formula & symmetry & case & theory & remark & theoretical smallest direct gap [eV] & experiment \\
\hline
MgOS & R3m & +0.8% biaxial strain in the (0001) plane & HSE06 & - & 0.679 & - \\
ordered MgHf$_{0.5}$Zr$_{0.5}$O$_3$ & P4/mmm & - & HSE06@PBE & - & 2.646 & - \\
AlIn$_3$N$_7$Sc$_3$ & Cm & +1% biaxial strain in the (001) plane & r2SCAN & - & 1.769 & - \\
GaAlSe3 & Cm & - & HSE06@PBE & - & 1.655 & - \\
AlGaO$_3$ & Cm & - & mBJ & - & 5.115 & AlGaO3 (alloy, R-3c): band gap 6.45 eV (film, XPS energy-loss onset) \\
ordered In$_{0.5}$Al$_{0.5}$N & P-6m2 & on the lattice of GaAlN2 & r2SCAN & - & 2.575 & In0.5Al0.5N (alloy, wurtzite, P63mc): optical gap 2.56 eV (film, sputtered on sapphire, degenerate n-type 10^20-10^21 cm-3, Burstein-Moss shifted) \\
HSeY & P-6m2 & +2.4% uniaxial strain along [11-20] & LDA & - & 1.509 & - \\
alpha-GeTe & - & - & HSE06 & - & 0.720 & - \\
orthorhombic FeS$_2$ & - & +2% biaxial strain in the (001) plane & HSE06 & - & 2.640 & - \\
La$_2$O$_6$ScY & P-3m1 & - & HSE06 & - & 3.549 & - \\
ordered AlTe$_{0.5}$Se$_{0.25}$S$_{0.25}$ & Pm & +0.5% biaxial strain in the (100) plane & LDA & - & 1.417 & - \\
chlorargyrite (AgCl) & - & -2% biaxial strain in the (111) plane & PBEsol & - & 2.730 & unstrained AgCl (Fm-3m): smallest direct gap 5.15 eV \\
ordered W$_{0.5}$Mo$_{0.5}$SSe & P-6m2 & - & LDA & - & 1.160 & W0.5Mo0.5SSe (alloy, P63/mmc): optical gap 1.74 eV (nanostructure, UV-Vis absorbance) \\
O$_5$Ta$_2$ & Pmm2 & - & HSE06@PBE & - & 4.475 & O5Ta2 (Amm2): band gap 4.0 eV (powder, diffuse reflectance) \\
Bi$_2$Ge$_2$Te$_5$ & Cm & - & r2SCAN & - & 0.436 & - \\
ordered Zr$_{0.5}$Hf$_{0.5}$O$_2$ & I-4m2 & +1.5% biaxial strain in the (001) plane & PBEsol & - & 4.112 & - \\
Ba$_3$O$_9$Ti$_2$Zr & P4/mmm & +1.5% shear strain between [110] and [001] & HSE06 & - & 3.318 & - \\
O$_9$SnSr$_3$Ti$_2$ & P-3m1 & - & HSEsol & - & 4.099 & - \\
ordered Mg$_{0.25}$Cd$_{0.25}$Zn$_{0.5}$O & P3m1 & +2.25% biaxial strain in the (11-20) plane, other dimensions held & PBE0@PBE & - & 2.670 & - \\
MgPbSeTe & R3m & - & HSE06 & - & 1.461 & - \\
SSeW & Pm & -3.6% biaxial strain in the (001) plane, other dimensions held & HSE06@PBE & - & 1.405 & SSeW (alloy, P63/mmc): optical gap 1.77 eV (1 layer, micro-photoluminescence peak) \\
Cd3S3O10 & P21 & - & r2SCAN+D4 & - & 4.136 & - \\
O$_6$PbSrZr$_2$ & I-42m & +2% uniaxial strain along [100] & PBE0@PBE & - & 5.882 & - \\
Bi$_8$Te$_9$ & R-3m & -1% biaxial strain in the (0001) plane & r2SCAN+D3(BJ) & doubtful: the gap is so narrow that the bands may be crossed or inverted & 0.058 & - \\
AuCa$_2$N & Fm-3m & at 5 GPa & HSE06@PBE & - & 1.271 & - \\
ordered In$_{0.5}$Al$_{0.5}$S$_{0.75}$Se$_{0.25}$ & Pm & - & HSE06@PBE & - & 2.603 & - \\
GeN$_4$Pb$_2$Zr & Cm & at 10 GPa & PBEsol & - & 2.036 & - \\
vacancy-ordered double perovskite Rb2TeCl6 & Fm-3m & - & HSE06 & - & 3.694 & - \\
ordered Sc$_{0.5}$Al$_{0.5}$N & P4/mmm & - & GW (G₀W₀@PBE) & - & 1.921 & - \\
ordered Si$_{1.5}$Ge$_{1.5}$N$_4$ & Pm & +1.2% biaxial strain in the (001) plane & PBEsol+D3(BJ) & - & 3.064 & - \\
Sr3Si2As4 & C2/c & - & PBE0@PBE & - & 2.219 & - \\
CdZn2Ga2O6 & R3m & on the lattice of CdZn2In2O6 & PBEsol & - & 0.253 & - \\